Task: estimate the AM05 result for Co<sub>2</sub>B (#140).
Answer: cell length a 4.899 Å and unit-cell edge length c 4.169 Å
Experimentally, Co2B (I4/mcm) has a = 5.016, c = 4.22 Å (CuAl2 type, X-ray powder diffraction).

Task: estimate the r2SCAN+D4 result for InGdBa<sub>2</sub>Te<sub>5</sub> (#36).
Answer: cell length a 4.567 Å, lattice constant b 20.366 Å and unit-cell edge length c 14.242 Å
As measured, it has a = 4.501 Å (153 K, X-ray diffraction, on the paper's own axes).

Task: estimate the PBE+D3 result for β-FeSi<sub>2</sub>.
Answer: cell length a 9.752 Å, lattice constant b 7.699 Å and unit-cell edge length c 7.737 Å
As measured, it has a = 9.877, b = 7.814, c = 7.83 Å (beta, orthorhombic, Cmce setting, powder XRD, on the paper's own axes).

Q: What does vdW-DF-cx give for SnF<sub>4</sub> (#139)?
A: The cell length a is 4.118 Å and the unit-cell edge length c is 8.129 Å.
In experiments on it, a = 4.05, c = 7.93 Å (diffraction).

Task: estimate the RPBE result for orthorhombic SnSe (#62).
Answer: cell length a 12.352 Å, lattice constant b 4.223 Å and unit-cell edge length c 4.802 Å
Experimentally, it has a = 11.5, b = 4.15, c = 4.44 Å (orthorhombic GeS-type layered (gamma phase), ceramic, 300 K, Pnma setting, powder XRD, on the paper's own axes).

Q: What does HSE give for Ni<sub>3</sub>Ce<sub>7</sub> (#186)?
A: The cell length a is 9.942 Å and the unit-cell edge length c is 6.479 Å.

Task: estimate the AM05 result for BaV2O6·H2O (P212121).
Answer: cell length a 7.383 Å, lattice constant b 8.987 Å and unit-cell edge length c 10.120 Å

Task: estimate the r²SCAN result for C40 NbSi<sub>2</sub> (#180).
Answer: cell length a 4.796 Å and unit-cell edge length c 6.579 Å
Experimentally, it has a = 4.785, c = 6.576 Å (CrSi2 type (C40), X-ray diffraction).

Task: estimate the HSE result for YMnO3 (P63cm).
Answer: cell length a 6.125 Å and unit-cell edge length c 11.385 Å
Experiment gives YMnO3 (P63cm) a = 6.115, c = 11.378 Å (powder, 298 K, synchrotron XRD).

Task: estimate the r2SCAN0 result for SnAg<sub>2</sub>BaS<sub>4</sub> (#23).
Answer: cell length a 6.866 Å, lattice constant b 7.198 Å and unit-cell edge length c 8.177 Å
As measured, it has a = 6.885, b = 7.122, c = 8.136 Å (single crystal, single-crystal X-ray diffraction, on the paper's own axes).

Task: estimate the vdW-DF-cx result for Mn2Mo3O8 (P63mc).
Answer: cell length a 5.773 Å and unit-cell edge length c 10.120 Å
In experiments on it, a = 5.797 Å (Zn2Mo3O8 type, hexagonal).

Q: What does B3LYP give for delafossite CoPdO2 (R-3m)?
A: The cell length a is 2.870 Å and the unit-cell edge length c is 17.803 Å.
Measurements on it find a = 2.83, c = 17.73 Å (3R delafossite, 300 K).

Task: estimate the optB88-vdW result for InBa<sub>3</sub>S<sub>4</sub>Cl (#140).
Answer: cell length a 8.360 Å and unit-cell edge length c 14.495 Å
When InBa3S4Cl (I4/mcm) is measured, a = 8.361, c = 14.381 Å (296 K, diffraction).

Task: estimate the rev-vdW-DF2 result for monoclinic LiBO<sub>2</sub>.
Answer: cell length a 5.853 Å, lattice constant b 4.382 Å, unit-cell edge length c 6.404 Å and unit-cell angle β 115.11 degrees
When LiBO2 (P21/c) is measured, a = 5.853, b = 4.346 Å (monoclinic, infinite BO2 chains, single crystal, P2_1/c setting, single-crystal XRD, on the paper's own axes).

Q: What does PBE+D3 give for Ba2ZnV2O8 (P21/c)?
A: The cell length a is 7.919 Å, the lattice constant b is 16.164 Å, the unit-cell edge length c is 6.182 Å and the unit-cell angle β is 90.39 degrees.

Task: estimate the optB86b-vdW result for orthorhombic SiP (#36).
Answer: cell length a 3.527 Å, lattice constant b 20.576 Å and unit-cell edge length c 13.592 Å
Experimentally, it has a = 3.526, b = 20.563, c = 13.666 Å (single crystal, 293 K, single-crystal X-ray diffraction, on the paper's own axes).